DFT results

TlGa₃AlP₅ (R3m, rhombohedral) by PET-MAD-S 1.6 (machine-learned potential) → V/N 21.7 Å3/atom
rutile SnO₂ (P4₂/mnm, tetragonal), +1.6% biaxial strain in the (001) plane, other dimensions held by rigid-ion Morse (force field) (remark: without LO-TO splitting) → maximum zone-center phonon frequency (no LO-TO splitting) 812 cm⁻¹ [experiment: unstrained SnO2 (rutile, P42/mnm): highest zone-centre phonon 779.5 cm⁻¹ (powder, 80 K, Raman spectroscopy)]
Mg₅CdO₆ (C2/m, monoclinic), +1.5% biaxial strain in the (001) plane by DFT-PBE → average electron effective mass 0.32 m₀
Li₅In₄ (P3̄m1, trigonal), +2.4% uniaxial strain along [11-20], other dimensions held by DFT (r2SCAN) → d_max from In to its first coordination shell 3.524 angstrom